- Si3C2Ge (Pmm2, no. 25), neutral vacant C site (site 1 of 3), 24-atom host supercell, chemical potentials taken from the elemental phases: DFT-PBE (remark: doubtful: it includes the strain energy of another functional's geometry) formation enthalpy 2.00 eV
- CdS (P63mc), Se substituting for S (site 2 of 4), 1 in 24: DFT (r2SCAN) (remark: doubtful: it includes the strain energy of another functional's geometry) substitution energy E_sub 0.16 eV
- CdHgZnTe3 (Imm2), (010) surface, 6.9 Å film: HSE06@PBE VBM depth below vacuum 5.54 eV
- HgZnSSe (P3m1), (11-20) surface, 8.0 Å film: HSEsol VBM depth below vacuum 6.26 eV
- Nb2AsP (Imm2), (010) surface, 3.4 Å film: DFT-PBE electron affinity χ 4.79 eV
- TiNbCN(010) surface (C2/m, no. 12), 6.1 Å thin film: DFT-PBEsol E_surf 3.16 J/m²
- OII-hafnium dioxide: DFT (r2SCAN) cell length a 5.518 Å, b-axis length 3.300 Å, unit-cell edge length c 6.439 Å, calculated density 11.92 g/cc, avg. NN distance r_NN 2.128 Å, shortest interatomic distance 2.119 Å; vs measured: HfO2 (phase not stated): density = 10.2 g/cm³
- antifluorite diiridium phosphide: DFT-PBE volume 14.6 Å^3/atom; vs measured: volume = 14.19 Å³/atom (diffraction)
- LuGa3, (111) film, ~10 Å thick, outermost Ga replaced by Tl: DFT-PBE avg. NN distance r_NN 2.949 Å, vertical height h between the lowest and highest atoms 8.849 Å, shortest interatomic distance between a substituted site and the remainder of the film 3.121 Å
- β-elemental tin(110) surface, 6.2 Å thin film: DFT-PBEsol E_surf 0.73 J/m²; vs measured: Sn (I41/amd): mean surface energy = 0.68 J/m² (polycrystal)
- CdSnF6 (R-3, no. 148), Sb replacing Sn, substitution level 1/4: PET-OMat-S (machine-learned potential) substitution energy E_sub 1.31 eV
- AgLiCl2(10-10) surface (R-3m, no. 166), 8.6 Å thin film: revTPSS electron affinity χ 3.83 eV
- TiC (P63/mmc), neutral Ti vacancy, 32-atom cell, C-rich: DFT (LDA) (remark: doubtful: it includes the strain energy of another functional's geometry) formation enthalpy 7.67 eV
- InAlP2 (R3m): DFT (r2SCAN) formation energy -0.53 eV/atom
- InGaAl2N4 (P-42m, no. 111), Hg replacing Al, substitution level 1/8: DFT (r2SCAN) substitution energy E_sub 6.81 eV
- CdI2-type tin(IV) selenide, sheet, 1L: HSE06@PBE electron affinity χ 5.02 eV; vs measured: SnSe2 (P-3m1): electron affinity = 5.18 eV (n-type)
- HfVO4, (010) film, approximately 13 Å in thickness, {110}-oriented in the parent tetragonal frame, selenium in place of the outermost oxygen: DFT (r2SCAN) work function 5.50 eV
- Pt3Au (Cmmm), Ag substituting for Pt (next to 2 Au and 10 Pt), 8.33% Ag: RPBE DOS near E_F (about ±0.4 eV) 0.986 states/eV per atom
- Ca2TiNbO6 (P4/mmm, no. 123): DFT-PBE volume 12.4 Å^3/atom
- Hf6NbVN8 (P2/m): DFT (r2SCAN) (remark: doubtful) E_mix (ref. Hf3VN4 and Hf3NbN4, both R-3m) -22.93 meV per atom
- chalcopyrite MgSiN2 (I-42d), neutral Si vacancy, 32-atom cell, from the pure elements: DFT (LDA) (remark: doubtful: it includes the strain energy of another functional's geometry) formation enthalpy 12.42 eV
- GeCrTe3 (R-3): DFT (r2SCAN) maximum local spin moment 3.300 Bohr magnetons; vs measured: ordered moment = 3 μB (layered van der Waals crystal, ferromagnetic, single crystal, for Cr, 10 K, magnetization)
- ZrTi3O8 (Pm, no. 6), neutral vacant O site (site 8 of 8), cell size N_atoms = 24: DFT-PBEsol theoretical max. energy gap near E_F 2.900 eV, theoretical ε(lowest unoccupied) − ε(highest occupied) 0.129 eV
- Li8SiGeO8 (Amm2, no. 38): DFT-PBE (remark: doubtful) orientationally averaged effective hole mass (harmonic average) 2.999 m0